First-principles data

Cu$_{3}$AsP$_{2}$Cl$_{2}$ [Fmm2] (pressurized to 4.5 GPa) was studied in PET-OMAD-S (machine-learned potential), where its volume equals 17.6 Å³ per atom. Within PET-OMat-S (machine-learned potential), Ta$_{2}$Li$_{2}$P$_{3}$Cl$_{3}$ [Amm2] is found to have a volume of 18.6 Å³ per atom. Within PET-OMAD-S (machine-learned potential), Nb$_{2}$Ta$_{2}$Ti$_{3}$N$_{7}$ [R3m] (pressurized to 12 GPa) is found to have a volume of 9.6 Å³ per atom. Y$_{2}$O$_{3}$ (yttrium(III) oxide) [R$\bar{3}$c] was studied in PBE, where its volume equals 14.8 Å³ per atom. Experiment gives Y2O3 (Ia-3) a volume of 15.07 Å³/atom (298 K, diffraction). hexagonal diamond elemental silicon was studied in LDA, where its volume equals 19.7 Å³ per atom. In experiments on Si (Fd-3m), the volume is 20.02 Å³/atom (298 K, diffraction). SnGe$_{2}$Te$_{3}$ [I4/mmm] was studied in PBEsol, where its volume equals 27.6 Å³ per atom. Within PBEsol, MoCoBa$_{2}$O$_{6}$ [Fm$\bar{3}$m] (ε$_{biax}$ = +1% in the (001) plane) is found to have a volume of 12.9 Å³ per atom. As measured, unstrained MoCoBa2O6 (Fm-3m) has a volume of 13.22 Å³/atom (diffraction). AlCuAg [P3m1] was studied in optB88-vdW, where its volume equals 15.4 Å³ per atom. Within PBE, Mn4Al11 [P-1] (+1.2% biaxial strain in the (100) plane) is found to have a volume of 14.3 Å³ per atom. In the lab, unstrained Mn4Al11 (P-1) shows a volume of 14.45 Å³/atom (diffraction). Ni$_{2}$PtSi$_{6}$ [P$\bar{3}$m1] was studied in SCAN, where its volume equals 13.9 Å³ per atom. B2 rhodium aluminide was studied in PBE, where its volume equals 13.6 Å³ per atom. orthorhombic PtSi [Pnma] (+3% uniaxial strain along [001]) was studied in PET-OMat-S (machine-learned potential), where its volume equals 15.5 Å³ per atom. In the lab, unstrained PtSi (Pnma) shows a volume of 14.79 Å³/atom (diffraction). Within revPBE, trigonal Hg3SSeTe [P3m1, trigonal] (+1.6% biaxial strain in the (0001) plane) is found to have a volume of 32.8 Å³ per atom. SnSiO$_{4}$ [Cmmm] (pressurized to 5 GPa) was studied in rigid-ion Morse (force field), where its volume equals 9.9 Å³ per atom. ThSbTe [P4/nmm] was studied in SevenNet-0 (machine-learned potential), where its volume equals 30.2 Å³ per atom. Within rev-vdW-DF2, GeSi$_{4}$C$_{5}$ [R3m] is found to have a volume of 11.8 Å³ per atom.